DFT results

Ca3AsN (Pm-3m); HSE06; calculated band gap 1.50 eV
In5Ir2Sr (Immm); r²SCAN; volume 23.4 Å³/atom
AsLaP4 (P2_1/m); r²SCAN+D4; magnetic moment 0.00 μB/atom
Cl3RbSr (R-3); r²SCAN+rVV10; density 2.63 g/cm³; energy above competing phases 61 meV/atom; cohesive energy 3.97 eV/atom
Sc2Mo (P4/nmm); r²SCAN; density 4.82 g/cm³; energy above competing phases 45 meV/atom; cohesive energy 4.52 eV/atom; states at Fermi level 0.76 per eV per atom
O8SnTi3 (Cmmm); HSE06; calculated least direct gap 3.36 eV
mullite-type Al4Bi2O9; r²SCAN; density 6.21 g/cm³; energy above competing phases -27 meV/atom; cohesive energy 5.63 eV/atom [expt.: density 6220 kg/m³]
La2Ni3P4 (P-4m2); r²SCAN; shear modulus 77 GPa; Young's modulus 192 GPa
MnP-type iridium monosilicide; r²SCAN; bulk modulus 228 GPa
Ni9Sb2Si (P4/mmm); derived from the RPA on the volume (on r²SCAN's orbitals); density by the RPA 9.06 g/cm³
CsNiInF6 (Imma); r²SCAN+U; bulk modulus 49 GPa
LuFeB4 (Pbam), (041) surface; r²SCAN; work function 4.09 eV
NbSiTi2 (P4_2/n); r²SCAN; density 5.46 g/cm³; energy above competing phases 25 meV/atom; cohesive energy 5.63 eV/atom; states at Fermi level 0.79 per eV per atom
MgGa2GeN4 (I-42m); HSE06; calculated least direct gap 3.47 eV
tetracalcium phosphate (Ca4O(PO4)2); HSE06; calculated band gap 6.19 eV
FeAl6Sn2 (P-62m); r²SCAN+DMFT at 600 K with a fixed double counting; magnetic ions' share of the states at the poorer edge of the gap by DMFT, taken as 0 if there is no gap or a wide band sets it 0.00 %; mean lasting moment of the Fe atoms by DMFT 0.04 μB
Fe4Ni15Rh (P4/mmm), (100) surface; r²SCAN; surface energy 2.55 J/m2
B2 CuPd; r²SCAN; bulk modulus 174 GPa
BPb2Rh6 (Fm-3m); r²SCAN; bulk modulus 201 GPa
Cu4Nb5Si4(301) surface (I4/m); r²SCAN; surface energy 2.28 J/m2
As4Si3 (I-42m); r²SCAN; formation energy -0.05 eV/atom
Mn2RuAl (F-43m); r²SCAN; shear modulus 79 GPa; Young's modulus 200 GPa
Ni3Sc4Si (Amm2); r²SCAN; volume 16.9 Å³/atom
Fe11VY(010) surface (Imm2); r²SCAN; surface energy 2.26 J/m2
Ba3I2Si (Fddd); r²SCAN+rVV10; magnetic moment 0.00 μB/atom
Ga4Sb2SeSn(100) surface (I-42m); r²SCAN+rVV10; surface energy 0.69 J/m2
chalcopyrite BeSiAs2 (I-42d); r²SCAN0; magnetic moment 0.00 μB/atom
MoAlB MAB phase (Cmcm); r²SCAN; bulk modulus 225 GPa [expt.: bulk modulus 232.9 GPa (layered orthorhombic MoAlB, ceramic, 300 K, resonant ultrasound spectroscopy)]
Ba2BrH3(0001) surface (P-3m1); r²SCAN; surface energy 0.42 J/m2
Ti5SnSb2 (I4/mcm), (101) surface; r²SCAN; work function 4.00 eV
AsMgNa (F-43m); r²SCAN; magnetic moment 0.00 μB/atom
6H-Ba3GdO9Ru2; r²SCAN; volume 14.8 Å³/atom [expt.: volume 14.73 Å³/atom (diffraction)]